Within DFT (PBEsol), AuBiO2 (P6_3/mmc, hexagonal) is found to have a bulk modulus K of 106 GPa.
Within r2SCAN meta-GGA, Na2I3BrF2 (I4mm) is found to have a computed E_g of 1.1 eV.
Within r2SCAN meta-GGA, Ag5F4I (I4/m, tetragonal) is found to have an average volume per atom of 17 Å^3/atom.
Within PBEsol0, AgF6Ru (R-3, rhombohedral) (ε = +2.4% along [0001], all other strain components zero) is found to have a computed E_g of 3.1 eV.
Within PET-OMat-S (machine-learned potential), Mo4Pt4Ru4TaW3 (Immm, orthorhombic) (under biaxial strain of -3% in the (001) plane) is found to have an average volume per atom of 15 Å^3/atom.
C2H2N6O4 (P21/c) was studied in SevenNet-0+D3(BJ) (machine-learned potential) (remark: doubtful: it relaxed to a cell whose proportions differ from the given one's by over 8%; without LO-TO splitting), where its highest optical phonon frequency at Γ equals 3061 1/cm.
Within TPSSh, CdSeTe2Zn2 (P3m1, trigonal) is found to have a computed E_g of 0.9 eV.
Within PET-OMat-S (machine-learned potential), MnO3Zr (R3c, rhombohedral) is found to have a lowest ω_opt(Γ) (< 0 if imaginary) of 133.4 1/cm.
Within HSEsol, pyrite-type GeN2 (Pa-3, cubic) (under biaxial strain of +0.5% in the (001) plane) is found to have a computed E_g of 3.7 eV.
IrNb (Pnma, orthorhombic) was studied in HSE06 hybrid DFT, where its average volume per atom equals 16 Å^3/atom. In experiments on IrNb (P4/mmm), the volume is 15.66 Å³/atom (diffraction).
alpha-GeTe (R3m) was studied in DFT (PBEsol), where its directionally averaged hole effective mass (harmonic mean) equals 0.127 m₀. In experiments on it, the hole mass is 0.3 m_e (2e+20 carriers per cm³, density-of-states).
Within DFT (PBEsol), CKNS (Pbcm, orthorhombic) (+2% uniaxial strain parallel to [100]) (remark: without LO-TO splitting) is found to have a highest optical phonon frequency at Γ of 2059 1/cm.
Within r2SCAN+D4, C10H10F6IN2P (C2/m, monoclinic) is found to have an average volume per atom of 12 Å^3/atom. When C10H10F6IN2P (C2/m) is measured, the volume is 12.15 Å³/atom (100 K, diffraction).
HfMn2O8Te (Cmmm, orthorhombic) (ferromagnetic (001) planes stacked antiferromagnetically) was studied in DFT (PBEsol), where its average volume per atom equals 11 Å^3/atom.
AuNi3Sn2 (P6_3/mmc, hexagonal) (under biaxial strain of -0.75% in the (0001) plane) was studied in vdW-DF2, where its electronic DOS in a window of about ±0.4 eV centered on the Fermi energy equals 0.520 states/eV per atom.
Within rVV10, Pt2SSe5V (P3m1, trigonal) is found to have a net magnetic moment μ of 0.1 μB per atom.
ordered Ta0.5Nb0.5N (Pmm2, orthorhombic) (Pmm2 ordering, 25% unlike pairs) was studied in DFT (PBEsol), where its electronic DOS in a window of about ±0.4 eV centered on the Fermi energy equals 0.138 states/eV per atom.
Within DFT (PBEsol), HfTa (Pm-3m) (-1.5% biaxial strain in the (001) plane) is found to have an average volume per atom of 19 Å^3/atom.
Ba2S6SnTi (P4mm, tetragonal) (under biaxial strain of -0.8% in the (001) plane) was studied in r2SCAN meta-GGA, where its elastic strain energy equals 1.034 meV atom⁻¹, its average in-plane stress (tensile positive) equals -0.763 GPa and its electronic DOS in a window of about ±0.2 eV centered on the Fermi energy equals 0.167 states/eV per atom.
Within HSE06 hybrid DFT, AgBCdHgSe4 (I-4, tetragonal) is found to have a cell parameter a of 5.774 Å, a cell parameter along the c axis of 11.51 Å, a density of 6.467 g/cm³, an avg. NN distance r_NN of 2.298 Å, a shortest Cd nearest-neighbour distance of 2.654 Å and a first-shell Cd bond distance (max.) of 2.654 Å.
Within r2SCAN meta-GGA, TaCo2 (Fd-3m) (-0.75% biaxial strain in the (001) plane) is found to have a net magnetic moment μ of 1.0 μB per atom.
C8Si5V3 (P3m1, trigonal) (with the lattice vectors of Ta3Si5C8) was studied in DFT (PBEsol), where its net magnetic moment μ equals 0.1 μB per atom.
Al2La4O (I4/mmm, tetragonal) was studied in MACE-MPA-0 (machine-learned potential), where its C44 equals 17.02 GPa and its VRH Poisson's ratio equals 0.295.
Within DFT (PBEsol), CuF2NaPb2S2 (P-4m2, tetragonal) is found to have a directionally averaged hole effective mass (harmonic mean) of 1.089 m₀.